In experiments on MgGeN2 (Pna21), the band gap is 4.28 eV (film, optical transmittance). DFT-HSE06 gives MgGeN2 (magnesium germanium nitride) (space group R-3m) a calculated minimum direct energy gap of 4.245 eV.
DFT (LDA) predicts that SnIn4Ni5 (space group Cm) has a near-Fermi-level density of states (DOS, window half-width ≈ 0.2 eV) of 0.690 states/eV per atom.
DFT-PBEsol predicts that Al2Ir (space group Fm-3m) has a lowest Γ-point phonon frequency excluding acoustic modes (imaginary reported as negative) of 246.1 cm-1.
DFT-PBEsol gives SnZrBa2O6 (space group P4/mmm) (+3.6% (110) biaxial strain) an effective mass of electrons of 0.39 mₑ.
DFT-PBE gives NiRuSi4 (space group R-3m) (remark: doubtful: it includes the strain energy of another functional's geometry) an E_form of -0.3 eV per atom.
PBE+D3(BJ) predicts that Nb2S3Te (space group Pmn21) has a compression modulus of 47 GPa.
PW91 predicts that Pd2Ge (space group P63/mmc) has a V/N of 15 A^3/atom.
DFT-r2SCAN predicts that ScCsI4 (space group Cmmm) has a V/N of 51 A^3/atom.
WC predicts that BAl6PAs6 (space group Imm2) has a directionally averaged hole effective mass (harmonic mean) of 0.261 mₑ.
DFT-PBEsol predicts that ZnCdMgO3 (space group P3m1) (-3% (0001) biaxial strain) has an effective mass of electrons of 0.21 mₑ.
HSE06@PBE predicts that AlB2P2As (space group Imm2) has a calculated minimum direct energy gap of 1.040 eV.
HSE06@PBE gives La2Se2HI (space group Pmm2) a calculated minimum direct energy gap of 1.307 eV.